Computed values

| Formula | Symmetry | System | lab value | Method | Result |
|---|---|---|---|---|---|
| hexagonal ordered Ba0.5Sr0.5O | P63/mmc | - | - | PBE | atomic volume 19.1 Å³/atom |
| tetragonal K2CuMnF8 | P4/m | - | - | r2SCAN | formation energy from the elements -2.65 eV/atom |
| cubic Ag2CrO4 | Fd-3m | - | - | r2SCAN+U | total magnetic moment per atom 0.00 μB/atom |
| trigonal CaMn2As2 | P-3m1 | - | - | r2SCAN | atomic volume 21.6 Å³/atom |
| tetragonal Ti3Os2Cu4 | I4/mmm | - | - | PBE | theoretical band gap 0.00 eV |
| hexagonal Lu5Ge3 | P63/mcm | - | formation enthalpy = -745 kJ/mol, or -0.965 eV per atom (give or take 0.023, at 298 K) | r2SCAN | formation energy from the elements -0.87 eV/atom |
| RaTe2 | I4/mcm | - | - | r2SCAN+rVV10 | formation energy from the elements -1.35 eV/atom |
| orthorhombic LiSrAs | Pnma | - | - | PBE | total magnetic moment per atom 0.00 μB/atom |
| orthorhombic Mg3TaO3F5 | Pmm2 | - | - | r2SCAN | formation energy from the elements -3.55 eV/atom |
| rhombohedral RbNiCrCl6 | R3 | - | - | r2SCAN+rVV10 | atomic volume 23.4 Å³/atom |
| monoclinic Fe4O5 | C2/m | - | Fe4O5 (Cmcm): volume = 9.94 Å³/atom (diffraction) | r2SCAN+U | atomic volume 10.8 Å³/atom |
| N3S3Cl3 | P21/m | - | N3S3Cl3 (phase not stated): density = 2.09 g/cm³ | r2SCAN+rVV10 | density 2.24 g/cm³; E_hull (compound itself excluded from the hull) 386 meV atom⁻¹; E_coh 2.87 eV/atom |
| LiAlSiS4 | I-4 | - | - | HSEsol | theoretical smallest valence-to-conduction band separation at the same k-point 4.50 eV; density 2.17 g/cm³; E_hull (compound itself excluded from the hull) 8 meV atom⁻¹ |
| tetragonal TlOs2O4(PO4) | I4/mmm | - | - | r2SCAN | density 7.08 g/cm³; E_hull (compound itself excluded from the hull) 11 meV atom⁻¹; E_coh 5.15 eV/atom |
| hexagonal RbCoVO4 | P63 | - | - | r2SCAN+U | density 3.55 g/cm³; E_hull (compound itself excluded from the hull) -4 meV atom⁻¹ |
| hexagonal La3HfAs5 | P63/mcm | nonmagnetic calculation | - | r2SCAN | atomic volume 24.1 Å³/atom |